DFT results

Ag9FeO10 [C2/m] by r²SCAN+U => largest local moment 4.00 μ_B, magnetic polarization J 0.00 T, unsigned degree of spin polarisation at E_F 0.0 %, energy by which FM order is favored over the best competing order -28 meV per magnetic atom
Lu3UN4 [I4/mmm] by r2SCAN => largest local moment 1.29 μ_B, magnetic polarization J 0.00 T, unsigned degree of spin polarisation at E_F 0.0 %, energy by which FM order is favored over the best competing order -49 meV per magnetic atom
manganese orthogermanate [I-42m] by r²SCAN+U => largest local moment 4.09 μ_B, magnetic polarization J 0.00 T, energy by which FM order is favored over the best competing order -47.8 meV per magnetic atom
K2NiMnCl6 [P4/mbm] by r²SCAN+U+rVV10 => largest local moment 4.43 μ_B, magnetic polarization J 0.00 T, energy by which FM order is favored over the best competing order -87.1 meV per magnetic atom
NiTi3S6 [R-3] by r2SCAN => largest local moment 0.94 μ_B, magnetic polarization J 0.02 T, unsigned degree of spin polarisation at E_F 57 %, energy by which FM order is favored over the best competing order 14 meV per magnetic atom
Li4IrO5 [I4/m] by r2SCAN => largest local moment 1.01 μ_B, magnetic polarization J 0.00 T, energy by which FM order is favored over the best competing order -122 meV per magnetic atom
Mn3ClF [P3m1] by r2SCAN (remark: the magnetic order is undecided) => largest local moment 4.03 μ_B, magnetic polarization J 0.67 T, unsigned degree of spin polarisation at E_F 22 %, energy by which FM order is favored over the best competing order -233 meV per magnetic atom
Zr3Ti2Al3 [P6_3/mcm] by r2SCAN => largest local moment 0.59 μ_B, magnetic polarization J 0.00 T, unsigned degree of spin polarisation at E_F 0.0 %, energy by which FM order is favored over the best competing order -4.8 meV per magnetic atom
Rb3Co2O5 [Cm] by r²SCAN+U => largest local moment 2.87 μ_B, magnetic polarization J 0.00 T, energy by which FM order is favored over the best competing order -306 meV per magnetic atom
MnCo2H3 [Cmmm] by r2SCAN => largest local moment 2.88 μ_B, magnetic polarization J 1.76 T, unsigned degree of spin polarisation at E_F 22 %, energy by which FM order is favored over the best competing order 52 meV per magnetic atom
LiNiFeF6 [P4_2nm] by PBE => largest local moment 3.87 μ_B, magnetic polarization J 0.34 T, energy by which FM order is favored over the best competing order -75 meV per magnetic atom
CaMnF3 [Pm-3m] by r²SCAN+U => largest local moment 5.31 μ_B, magnetic polarization J 0.00 T, energy by which FM order is favored over the best competing order -64 meV per magnetic atom
LiNbO3-type FeInO3 by HSE06 => largest local moment 3.97 μ_B, magnetic polarization J 0.00 T, energy by which FM order is favored over the best competing order -147 meV per magnetic atom
Ag2Fe3Cl13 [P1] by r²SCAN+rVV10 => largest local moment 3.67 μ_B, magnetic polarization J 0.32 T, energy by which FM order is favored over the best competing order 39 meV per magnetic atom
VO(OH)2 [C2/c] by r²SCAN+rVV10 => largest local moment 0.71 μ_B, magnetic polarization J 0.00 T, energy by which FM order is favored over the best competing order -2 meV per magnetic atom
MnScO4 [I4_1/a] by r2SCAN => largest local moment 1.47 μ_B, magnetic polarization J 0.00 T, energy by which FM order is favored over the best competing order -6 meV per magnetic atom
MnPd2Ga4 [P4_2/mmc] by r2SCAN => largest local moment 3.15 μ_B, magnetic polarization J 0.00 T, unsigned degree of spin polarisation at E_F 0.0 %, energy by which FM order is favored over the best competing order -121 meV per magnetic atom
johannsenite (CaMnSi2O6) by r²SCAN+U => largest local moment 4.22 μ_B, magnetic polarization J 0.00 T, energy by which FM order is favored over the best competing order -8 meV per magnetic atom
Li2EuNb2O7 [I4/mmm] by r2SCAN (remark: the magnetic order is undecided) => largest local moment 6.63 μ_B, magnetic polarization J 0.56 T, unsigned degree of spin polarisation at E_F 87 %, energy by which FM order is favored over the best competing order 0.0 meV per magnetic atom
LiMnPO4·3H2O [P31c] by r²SCAN+U+rVV10 (remark: the magnetic order is undecided) => largest local moment 4.28 μ_B, magnetic polarization J 0.00 T, energy by which FM order is favored over the best competing order 0.0 meV per magnetic atom
Fe2O(AsO4) [P2_1/c] by r²SCAN+U => largest local moment 3.70 μ_B, magnetic polarization J 0.00 T, energy by which FM order is favored over the best competing order -88 meV per magnetic atom
ZrBr [P-3m1] by r²SCAN+rVV10 (remark: the magnetic order is undecided) => largest local moment 0.08 μ_B, magnetic polarization J 0.03 T, unsigned degree of spin polarisation at E_F 48 %, energy by which FM order is favored over the best competing order 3 meV per magnetic atom
Cs2AgCrCl6 [P-3m1] by r²SCAN+U => largest local moment 2.77 μ_B, magnetic polarization J 0.00 T, energy by which FM order is favored over the best competing order -1 meV per magnetic atom
BaUS3 [Pnma] by PBE => largest local moment 1.84 μ_B, magnetic polarization J 0.17 T, unsigned degree of spin polarisation at E_F 100 %, energy by which FM order is favored over the best competing order 18 meV per magnetic atom
K2Li3MnS4 [Ibam] by r2SCAN => largest local moment 3.41 μ_B, magnetic polarization J 0.00 T, unsigned degree of spin polarisation at E_F 0.0 %, energy by which FM order is favored over the best competing order -189 meV per magnetic atom
tricobalt boride [Pnma] by r2SCAN => largest local moment 1.52 μ_B, magnetic polarization J 1.34 T, unsigned degree of spin polarisation at E_F 62 %, energy by which FM order is favored over the best competing order 43 meV per magnetic atom; vs expt.: ordered moment 1.116 μB (for Co, saturation magnetization), saturation moment per atom 0.833 μB (Fe3C type)
FeHfF6 [P-1] by r2SCAN => largest local moment 3.45 μ_B, magnetic polarization J 0.00 T, energy by which FM order is favored over the best competing order -1 meV per magnetic atom
Ni3Cr2S6 [P-31m] by r²SCAN+rVV10 => largest local moment 2.60 μ_B, magnetic polarization J 0.00 T, energy by which FM order is favored over the best competing order -62 meV per magnetic atom
spinel LiV2O4 by r2SCAN => largest local moment 1.17 μ_B, magnetic polarization J 0.51 T, unsigned degree of spin polarisation at E_F 99 %, energy by which FM order is favored over the best competing order 11 meV per magnetic atom
KYbO2 [P63/mmc] by LDA => largest local moment 0.79 μ_B, magnetic polarization J 0.20 T, unsigned degree of spin polarisation at E_F 100 %, energy by which FM order is favored over the best competing order 0.0 meV per magnetic atom; vs expt.: KYbO2 (R-3m): saturation moment per atom 0.3675 μB (powder, 0.54 K, pulsed-field magnetization)
CrIr3ZnGa [P4/nmm] by r2SCAN => largest local moment 2.53 μ_B, magnetic polarization J 0.00 T, unsigned degree of spin polarisation at E_F 0.0 %, energy by which FM order is favored over the best competing order -37 meV per magnetic atom
SrMnSi2O6 [Imm2] by r²SCAN+U => largest local moment 4.32 μ_B, magnetic polarization J 0.00 T, energy by which FM order is favored over the best competing order -17 meV per magnetic atom